According to r²SCAN+U with independent particles and r²SCAN+U's gap, at long wavelengths, Sr₃Mo₂O₇ in C2/c has an IPA birefringence Δn(0) in the static limit of 0.333 and a long-wavelength refractive index (IPA) of 2.38.
In experiments on CuZn2(AsO4)2 (P-1), the refractive index is 1.795 (at 589 nm, least principal value). At the r²SCAN+U with independent particles and r²SCAN+U's gap, at long wavelengths level, CuZn2(AsO4)2 in P-1 shows an IPA birefringence Δn(0) in the static limit of 0.124 and a long-wavelength refractive index (IPA) of 1.93.